{"compound": "wurtzite indium(III) phosphide", "method": "DFT-PBEsol", "elastic constant C33 [GPa]": 130.1, "elastic constant C44 [GPa]": 26.51, "Poisson's ratio (Hill average)": 0.293, "Vickers hardness (empirical estimate) [GPa]": 4.826, "longitudinal speed of sound in a polycrystal [km/s]": 4.785, "transverse speed of sound in a polycrystal [km/s]": 2.588, "expt.": "InP (F-43m): microindentation hardness = 540 kgf/mm², transverse speed of sound = 3.08 km/s; InP (zincblende, F-43m): Poisson's ratio = 0.369 (300 K, stress and strain within {111} plane; derived from measured elastic constants, ultrasonic wave velocity), longitudinal speed of sound = 5.13 km/s (300 K)"}
{"compound": "NbTiCN", "space_group": "P4/mmm", "method": "DFT-PBEsol", "lattice constant a [Å]": 3.076, "lattice constant c [Å]": 4.327, "density [g/cm³]": 6.768, "mean distance to the nearest neighbour [Å]": 2.163}
{"compound": "Au2LaSi2", "space_group": "I4/mmm", "method": "RPBE", "density of states within about 0.2 eV of the Fermi level [states/eV per atom]": 0.277}
{"compound": "VTi2HfSi4", "space_group": "Pmmm", "method": "PET-OMat-S (machine-learned potential)", "remark": "without LO-TO splitting", "highest zone-center phonon frequency [cm-1]": 394}
{"compound": "Pt3PdGeSi3", "space_group": "Pm", "method": "DFT (r2SCAN)", "lattice constant a [Å]": 5.657, "lattice constant b [Å]": 3.594, "lattice constant c [Å]": 6.043, "density [g/cm³]": 11.47, "mean distance to the nearest neighbour [Å]": 2.433, "β of the conventional cell [°]": 90.12}
{"compound": "double perovskite NbScBa2O6", "space_group": "Fm-3m", "method": "DFT (r2SCAN)", "lattice constant a [Å]": 8.245, "density [g/cm³]": 6.027, "mean distance to the nearest neighbour [Å]": 2.195, "expt.": "a = 8.234 Å (X-ray powder diffraction)"}
{"compound": "Nb2MnSi6", "space_group": "C222", "system": "+2% biaxial strain in the (001) plane", "method": "DFT (LDA)", "density of states within about 0.2 eV of the Fermi level [states/eV per atom]": 0.342, "spin polarisation near the Fermi level [%]": -21.50, "largest spin moment on one atom [μB]": 0.809}
{"compound": "AgFeOS", "space_group": "R3m", "method": "DFT-PBE", "net magnetic moment [μB/atom]": 0.62}
{"compound": "copper indium oxide (CuInO2)", "space_group": "P4mm", "system": "at 12 GPa", "method": "DFT-PBEsol", "volume [Å³/atom]": 10.9, "expt.": "CuInO2 (R-3m) at ambient pressure: volume = 13.60 Å³/atom (diffraction)"}
{"compound": "cadmium metasilicate (CdSiO3)", "space_group": "C2/m", "method": "DFT-PBEsol", "remark": "doubtful", "hole mass (harmonic mean over directions) [m_e]": 1.262}
{"compound": "A15 GaMo3", "system": "at 3 GPa", "method": "DFT-PBE", "volume [Å³/atom]": 15.1, "expt.": "GaMo3 (Pm-3n) at ambient pressure: volume = 15.06 Å³/atom (40 K, diffraction)"}
{"compound": "LiTaO3", "space_group": "R-3c", "system": "-0.75% uniaxial strain along [1-100]", "method": "SevenNet-l3i5 (machine-learned potential)", "lowest optical phonon at the zone centre (negative if imaginary) [cm⁻¹]": -152.0}
{"compound": "TaNbAsP", "space_group": "Imm2", "system": "+2.4% biaxial strain in the (001) plane", "method": "DFT-PBE", "lattice constant a [Å]": 3.471, "lattice constant b [Å]": 3.499, "lattice constant c [Å]": 11.36, "density [g/cm³]": 9.140, "mean distance to the nearest neighbour [Å]": 2.586, "shortest distance from Ta to its first shell of neighbours [Å]": 2.547}
{"compound": "ordered In0.2Ga0.8P", "space_group": "Imm2", "system": "+4.5% uniaxial strain along [100], other dimensions held", "method": "PBE0@PBE", "calculated band gap [eV]": 2.14}
{"compound": "Hg3Ba", "space_group": "Pm-3m", "method": "PBEsol+D3(BJ)", "volume [Å³/atom]": 27.7}
{"compound": "Sn3Sr4", "space_group": "I-43d", "method": "DFT-PBE", "volume [Å³/atom]": 37.4}
{"compound": "cassiterite (stannic oxide)", "system": "-1.5% uniaxial strain along [100]", "method": "DFT-PBEsol", "calculated smallest direct gap [eV]": 1.051, "expt.": "SnO2 (P42/mnm): band gap = 3.7 eV (n-type)"}
{"compound": "rhombohedral caesium germanium chloride", "space_group": "R3m", "system": "+0.75% biaxial strain in the (0001) plane", "method": "GW (G0W0@LDA)", "calculated band gap [eV]": 3.79}
{"compound": "HfSiO4", "space_group": "Ima2", "method": "DFT-PBE", "longest distance from Hf to its first shell of neighbours [Å]": 1.953}
{"compound": "BiSb3SeTe5", "space_group": "R3m", "method": "PBE+D3(BJ)", "volume [Å³/atom]": 31.0}
{"compound": "MoHfZrSi6", "space_group": "P2", "method": "MACE-MPA-0 (machine-learned potential)", "volume [Å³/atom]": 15.3}
{"compound": "4H-silicon carbide", "system": "-1.5% biaxial strain in the (0001) plane", "method": "DFT-PBEsol", "lowest optical phonon at the zone centre (negative if imaginary) [cm⁻¹]": 188.1, "mean electronic relative permittivity": 7.159, "expt.": "unstrained SiC (4H, P63mc): electronic permittivity = 6.56 (in the basal plane)"}
{"compound": "SiGeC4N8", "space_group": "P-43m", "method": "hybrid DFT (HSE06)", "calculated band gap [eV]": 5.59}
{"compound": "Cd5S4Se", "space_group": "Cm", "method": "Stillinger-Weber (force field)", "bulk modulus [GPa]": 59}